First-principles data

MoReS4 in R3m, at 1.5 GPa | vdW-DF-cx | V/N: 17 Å³/atom
trigonal TaV2MoCN3 in No. 156, -2.4% equibiaxial strain in (0001) | PBE | D(E$_F$): 0.289 states/eV per atom | energy difference ΔE with respect to the unstrained lattice: 24.77 meV per atom | ⟨σ$_∥$⟩ (tension positive): -17.74 GPa
alpha-quartz GeO$_2$ | HSE06+D3(BJ) | calculated direct gap E$_g$,dir: 5.369 eV [experimental value: band gap 6.6 eV (hexagonal, quartz type)]
Ga$_2$AsBi in #115, at p = 2 GPa | PBEsol | near-Fermi-level density of states (DOS, window half-width ≈ 0.2 eV): 0.401 states/eV per atom | mean Fermi velocity ⟨v$_F$⟩: 10.36 10⁵ m/s
Ge$_7$Si$_5$ in #156 | PBE | orientationally averaged effective hole mass (harmonic average): 0.095 m₀
Ca$_2$MgCr$_2$O$_7$ in #36 | PBE+U | a-axis lattice constant: 19.28 Å | b lattice parameter: 5.181 Å | c lattice constant: 5.384 Å
HfGeTi2O8 in Pmm2 | GLLB-SC | electron band mass: 0.62 m₀
BaAu$_2$PAs in #107 | LDA | V/N: 21 Å³/atom
Ti$_4$Ru$_5$Ni in #123, -0.5% isotropic strain within the (110) plane | PBEsol | net magnetization: 0.1 Bohr magnetons per atom
TiNb$_3$WC$_5$ in #160 | PBE | heat of formation: -0.5 eV per atom
Ti$_3$Ir$_3$GeSi$_2$ in #189 | PET-OMat-S (machine-learned potential) | V/N: 15 Å³/atom
Pb$_3$Zn$_3$S$_5$Te in #156, constrained to the Cd$_3$Zn$_3$S$_5$Te lattice | r2SCAN | nearest-neighbor distance averaged over all atoms: 2.376 Å | average Pb-site bond length (4 nearest neighbors): 2.695 Å
TaZrSi$_2$ in #26 | MACE-MPA-0 (machine-learned potential) | heat of formation: -0.7 eV per atom
SrTiO$_3$ in #99 | PBE | energy difference ΔE with respect to the Pm$\bar{3}$m phase: -1.13 meV per atom
MgCdAlGa$_3$O$_8$ in #160 | PBE | calculated energy band gap: 2.6 eV
Ca$_2$Bi$_2$Se$_5$ in #164 | LDA | V/N: 26 Å³/atom
MoCoAl in #157 | MACE-MPA-0 (machine-learned potential) | V/N: 13 Å³/atom
PbBi$_2$Te$_4$, two-dimensional crystal | PBEsol | a-axis lattice constant: 4.391 Å | nearest-neighbor distance averaged over all atoms: 3.105 Å | z$_{max}$ − z$_{min}$ of the atomic positions: 11.25 Å
Li$_3$VO$_4$ in #31 | TPSS (remark: doubtful: it includes the strain energy of another functional's geometry) | heat of formation: -2.3 eV per atom
Y$_3$AlO$_6$ in #8 | MACE-MPA-0 (machine-learned potential) (remark: without LO-TO splitting) | highest Γ-point phonon frequency: 749 cm-1
cubic HfO$_2$ in #225 | GW (G0W0 from PBE) | calculated energy band gap: 5.4 eV [experimental value: HfO2 (amorphous): band gap 5.7 eV (electron energy loss spectroscopy)]
Hf$_2$ZrVO$_8$ in #65 | WC (remark: doubtful: it includes the strain energy of another functional's geometry) | heat of formation: -3.2 eV per atom
VTaO$_4$ in #36 | PBE | calculated energy band gap: 0.4 eV
WCoGe in #151 | LDA | V/N: 13 Å³/atom
Fe$_2$PtCo in #47 | PBE | near-Fermi-level density of states (DOS, window half-width ≈ 0.2 eV): 1.049 states/eV per atom | mean Fermi velocity ⟨v$_F$⟩: 2.998 10⁵ m/s | spin polarisation of the electronic states near the Fermi level: -55.19 % | largest atomic spin magnetic moment: 2.699 μB
TaCr$_3$Si$_4$ in #146, under uniaxial strain of +3% in the [0001] direction, other dimensions fixed | revPBE | near-Fermi-level density of states (DOS, window half-width ≈ 0.2 eV): 0.957 states/eV per atom | energy difference ΔE with respect to the unstrained lattice: 12.02 meV per atom | uniaxial tensile stress (negative in compression): 9.236 GPa
ZrN in #225, constrained to the TiN lattice | PBEsol | near-Fermi-level density of states (DOS, window half-width ≈ 0.2 eV): 0.251 states/eV per atom | mean Fermi velocity ⟨v$_F$⟩: 12.56 10⁵ m/s | G$_{VRH}$: 259.5 GPa | Hill-averaged Young's modulus: 688.8 GPa | c$_{11}$: 1495 GPa | c$_{12}$: 250.0 GPa [experimental value: unstrained ZrN (fcc, Fm-3m): Young's modulus 510 GPa; unstrained ZrN (rock salt, Fm-3m): shear modulus 153 GPa (average shear modulus)]
Sn$_2$NBr, two-dimensional crystal | r2SCAN | IP: 5.5 eV
TaB2 in P63/mmc | LDA (VWN) | calculated energy band gap: 0.0 eV [experimental value: TaB2 (phase not stated): band gap 0 eV (metallic, no gap)]
β-SrSi2 in I41/amd | PET-OMat-S (machine-learned potential) | incompressibility: 55 GPa [experimental value: SrSi2 (SrSi2 type, P4332): bulk modulus 50.3 GPa]
wurtzite InSb in #186, uniaxially strained by -1.5% along [1$\bar{1}$00] | PBEsol (remark: doubtful: differences from other cells or methods may come from unequal k-meshes, smearings or other settings; without LO-TO splitting) | highest Γ-point phonon frequency: 177 cm-1 [experimental value: unstrained InSb (zinc blende, F-43m): highest zone-centre phonon 180 cm⁻¹ (Raman spectroscopy)]
Li$_2$BiCl$_5$ in #87 | LDA | heat of formation: -1.5 eV per atom